First-principles data

Within DFT-PBEsol, the (110) facet of CoPd2Ni [Pmm2, orthorhombic] (8.5 Å film) is found to have a net moment of 0.8 μB per atom.

Within PET-OMAD-S+D3(BJ) (machine-learned potential), ordered In0.5Ga0.5S [R3m, rhombohedral] (remark: without LO-TO splitting) is found to have a top optical phonon of 332 cm⁻¹.

NiCdSn2 [P-3m1, trigonal] was studied in PET-OMat-S (machine-learned potential), where its lowest optical phonon at the zone centre (negative if imaginary) equals 77.43 cm⁻¹.

The (11-20) facet of ordered AlP0.5As0.5 [R3m, rhombohedral] (5.9 Å film) was studied in SevenNet-l3i5 (machine-learned potential), where its surface energy equals 0.8 J/m².

Within DFT-PBE, CsK3Br4 [Im-3m] is found to have an energy of formation of -1.8 eV per atom.

Within DFT-PBEsol, a neutral vacancy on the Sn sublattice (VSn) (site 1 of 2) in LiAlSn2O6 [R3, rhombohedral] (40-atom cell) is found to have a net spin moment of the cell of 3.999 μB and a largest spin moment on one atom of 0.521 μB.

Within DFT-PBEsol, a neutral Sb-on-Al antisite defect (SbAl) in InAl2Sb3 [I-4m2, tetragonal] (30-atom cell, from the pure elements) (remark: doubtful) is found to have a defect formation energy of 1.4 eV.

The (10-10) surface of wurtzite CdS [P63mc] (14.3 Å film) was studied in DFT-PBEsol, where its ionization potential equals 5.9 eV. In experiments on CdS (P63mc), the ionisation energy is 7.26 eV (photoemission).

Within PET-OMat-S (machine-learned potential), BiLaO3 [R3c, rhombohedral] is found to have a volume of 18 Å³ per atom.

Within DFT-PBEsol, the (010) facet of Pb2SnSe2Te [Imm2, orthorhombic] (6.2 Å film) is found to have a calculated smallest direct gap of 0.848 eV.

Within DFT-PBEsol, a 2D sheet of Pb2Sn2I7Br (remark: doubtful) is found to have an ionization potential of 6.0 eV.

Within PET-OMat-S (machine-learned potential), the (111) surface of Ta [Im-3m] (10.4 Å film) is found to have a surface energy of 2.6 J/m². As measured, Ta (Im-3m) has a mean surface energy of 2.5 J/m² (solid-vapor, at the melting point).

ZnSiO3 [R32, rhombohedral] was studied in rigid-ion Morse (force field), where its elastic constant C44 equals 44.06 GPa, its Poisson's ratio (Hill average) equals 0.349, its longitudinal speed of sound in a polycrystal equals 7.781 km/s, its transverse speed of sound in a polycrystal equals 3.744 km/s and its elastic Debye temperature equals 603.5 K.

ordered Sn0.5Ge0.5 [Pmna, orthorhombic] was studied in DFT-PBEsol, where its volume equals 28 Å³ per atom.

Within DFT-PBE, the (100) facet of NbMnGe4 [C2/m, monoclinic] (16.8 Å film) is found to have a mean distance to the nearest neighbour of 2.645 Å, a distance between the film's outermost nuclei of 15.28 Å and a shortest distance between two atoms of 2.551 Å.

Within DFT-PBEsol, ScGaO3 [R-3] is found to have a volume of 11 Å³ per atom.